Calculated properties

Crystal, Space group, System, measured, Method, Remark, Result
ordered Ge0.5Si0.5C, "P-6m2, hexagonal", -, -, GFN1-xTB (tight binding), doubtful: it relaxed to a cell whose proportions differ from the given one's by over 8%; without LO-TO splitting, top zone-centre optical mode 882 1/cm
Pd2Te2SeS, Pm, -, -, PET-OMat-S (machine-learned potential), -, lowest zone-centre optic mode frequency (negative when imaginary) 65.09 1/cm
Ag2Si, "P4/nmm, tetragonal", -, -, vdW-DF3-opt1, -, V/N 17.1 Å³/atom
ZnGeN2, I-42d, -, ZnGeN2 (Pna21): band gap = 3.4 eV (direct), GW (G0W0@r2SCAN), -, calculated smallest direct gap 3.039 eV
HfPt2Si2, I4/mmm, -, -, DFT-HSE06, -, density of states within about 0.2 eV of the Fermi energy 0.391 states/eV per atom
orthorhombic LaScO3, Pnma, +1.2% uniaxial strain along [010], -, DFT-PBEsol, -, elastic strain energy 1.147 meV/atom; stress along the uniaxial loading direction (positive for tension) 2.315 GPa
As2SSe2, "R-3m, rhombohedral", -3% (0001) biaxial strain, "unstrained As2SSe2 (amorphous): optical gap = 1.62 eV (298 K, glass; edge at 15% transmission, 0.178 cm thick (absorption about 8 cm-1), optical transmission)", TASK, -, calculated band gap 0.81 eV
Li2InBS4, "I-4, tetragonal", -, -, DFT-r2SCAN, -, formation energy from the elements -1.02 eV atom⁻¹
LaY3Ag2, "P4/mmm, tetragonal", -, -, DFT (LDA), -, V/N 25.2 Å³/atom
RhCu, P4mm, -, -, DFT-HSE06, -, calculated band gap 0.00 eV
FeCo3Pt2, "P2/m, monoclinic", -, -, DFT-PBEsol, -, V/N 12.3 Å³/atom
tetragonal Mn3Ga, -, "uniaxial [001] strain of +2%, laterally clamped", "unstrained Mn3Ga (I4/mmm): ordered moment = 3 μB (powder, for Mn, neutron diffraction)", DFT-r2SCAN, -, density of states within about 0.2 eV of the Fermi energy 0.540 states/eV per atom; ⟨v_F⟩ 3.286 10⁵ m/s; electron spin polarization in an energy window around E_F -65.75 %; largest on-site spin moment 3.855 μB; elastic strain energy 2.528 meV/atom; stress along the uniaxial loading direction (positive for tension) 3.049 GPa
Zr2SnS6, C2/m, -, -, DFT (LDA), -, calculated band gap 0.16 eV
VPd2, "Cmcm, orthorhombic", -, -, DFT-PBEsol, -, density of states within about 0.2 eV of the Fermi energy 0.787 states/eV per atom; electron spin polarization in an energy window around E_F -7.40 %; modulus of rigidity (Hill average) 71.22 GPa; E_VRH 192.3 GPa; largest on-site spin moment 0.553 μB; Poisson's ratio from the Hill-averaged bulk and shear moduli 0.350
Hf3SeS4Te, "P1, triclinic", -, -, r2SCAN+rVV10, doubtful: it includes the strain energy of another functional's geometry, formation energy from the elements -1.67 eV atom⁻¹
InAl3P2As2, "Amm2, orthorhombic", under uniaxial strain of +2.4% in the [100] direction, -, PET-OMat-S (machine-learned potential), -, V/N 23.7 Å³/atom